Calculated properties

Crystal & Space group & System & Theory & Remark & Result & experiment \\
\hline
VHf$_{3}$CN$_{3}$ & No. 38 & - & PBE & - & atomic volume 11 Å³ per atom & - \\
H$_{2}$CdO$_{2}$ & No. 164 & -1% biaxial strain in the (0001) plane & r2SCAN+D3(BJ) & - & atomic volume 10 Å³ per atom & unstrained H2CdO2 (Cm): volume = 9.85 Å³/atom (diffraction) \\
GeY$_{2}$Sb$_{2}$Te$_{7}$ & No. 156 & on the lattice of GeBi2Sb2Te7 & LDA & - & calculated E$_{gap}$ 0.5 eV & - \\
WAu$_{2}$S$_{4}$ & No. 46 & - & PET-MAD-S 1.6 (machine-learned potential) & doubtful: it includes the strain energy of another functional's geometry & configurational energy (P-42m ordering taken as zero) 193.7 meV per atom & - \\
Fe$_{3}$Co$_{3}$Mg$_{2}$C$_{2}$ & No. 115 & - & r2SCAN & - & density 6.131 g/cm³; average distance from each atom to its closest neighbor 2.073 Å; unit cell dimension a 3.839 Å; cell parameter along the c axis 7.664 Å; mean bond length between the Fe site and its 2 nearest neighbours 1.921 Å & - \\
AlAgAu$_{4}$La$_{2}$ & No. 166 & - & LAK & doubtful: it includes the strain energy of another functional's geometry & ΔE$_{f}$ -0.7 eV/atom & - \\
VSeTe & - & ultrathin sheet & PBEsol & doubtful & E$_{vac}$ − E$_{F}$ 5.3 eV & - \\
Al1 As4 Ga1 In2 & Pmm2, no. 25 & under biaxial strain of -1.6% in the (100) plane & PBE+D4 & - & electron effective mass 0.03 mₑ & - \\
MoTiN & No. 74 & -1% uniaxial strain along [010] & PBEsol & - & atomic volume 12 Å³ per atom & - \\
ZrWS$_{3}$Se & No. 156 & at 2 GPa & PBEsol & - & mean density of states in a window of roughly ±0.2 eV centred on E$_{F}$ 0.285 states/eV per atom & - \\
Hg$_{2}$SSe & No. 115 & -0.5% uniaxial strain along [001] & r2SCAN & without LO-TO splitting & ω$_{max}$(Γ) 223 cm⁻¹ & - \\
HgCdBr$_{4}$ & No. 115 & - & LDA & - & hole effective mass m$_{h}$* harmonically averaged over directions 0.573 mₑ; VRH shear modulus G 5.72 GPa; VRH Young's modulus 15.68 GPa; C$_{11}$ 38.10 GPa; C$_{12}$ 10.68 GPa & - \\
PbMgO$_{2}$ & No. 129 & - & PBEsol & - & unit cell dimension a 3.979 Å; cell parameter along the c axis 9.104 Å; density 6.072 g/cm³; average distance from each atom to its closest neighbor 2.155 Å; min. Mg–1NN distance 1.990 Å; distance from Mg to its farthest first-shell neighbor 1.990 Å & - \\
GeSi$_{6}$ & No. 160 & - & PBEsol & - & atomic volume 20 Å³ per atom & - \\
wurtzite SiC & - & - & PBE+D3 & - & calculated E$_{gap}$ 2.3 eV & band gap = 3.3 eV (2H, 298 K, indirect, approximate) \\
Nb$_{2}$Ti$_{2}$ZrN$_{5}$ & No. 160 & -3.6% uniaxial strain along [0001] & r2SCAN & - & E(ε) − E(0) 11.87 meV per atom; axial stress under uniaxial loading (tensile positive) -10.02 GPa & - \\
Se & No. 221 & - & LDA & doubtful: it includes the strain energy of another functional's geometry & energy per atom referenced to the P3221 structure 28.55 meV per atom & - \\
SnCdCu$_{2}$O$_{4}$ & No. 12 & - & PBE & - & min. Cu–1NN distance 1.865 Å; distance from Cu to its farthest first-shell neighbor 1.875 Å & - \\
PbCsI$_{2}$Br perovskite & No. 123 & - & PBEsol+D3(BJ) & doubtful: it includes the strain energy of another functional's geometry & energy per atom referenced to the Pmmm structure 12.89 meV per atom & - \\
HfZr2TiS8 & P-4m2 & - & PBE & - & atomic volume 20 Å³ per atom & - \\
NiCoFe$_{14}$ & No. 65 & - & EAM (force field) & - & lowest Γ-point phonon frequency excluding acoustic modes (imaginary reported as negative) 81.16 cm⁻¹ & - \\
Sn$_{3}$ZrSe$_{8}$ & No. 164 & +3% uniaxial strain along [1-100] & PBE+D3(BJ) & - & mean lateral strain ε$_{lat}$ -1.007 % & - \\
tetragonal SnK$_{2}$Cl$_{6}$ & - & +3% uniaxial strain along [001] & r2SCAN & - & unit cell dimension a 6.904 Å; cell parameter along the c axis 10.63 Å; density 2.684 g/cm³; average distance from each atom to its closest neighbor 2.637 Å; min. Sn–1NN distance 2.438 Å; distance from Sn to its farthest first-shell neighbor 2.471 Å & unstrained SnK2Cl6 (P4/mnc): a = 7.058, c = 9.978 Å (diffraction); unstrained SnK2Cl6 (cubic, Fm-3m): density = 2.71 g/cm³ \\
Cr$_{4}$MgTe$_{8}$ & No. 166 & - & LDA & - & mean density of states in a window of roughly ±0.4 eV centred on E$_{F}$ 0.486 states/eV per atom; degree of spin polarisation around E$_{F}$ 50.81 %; largest on-site spin moment 2.811 μ_B & - \\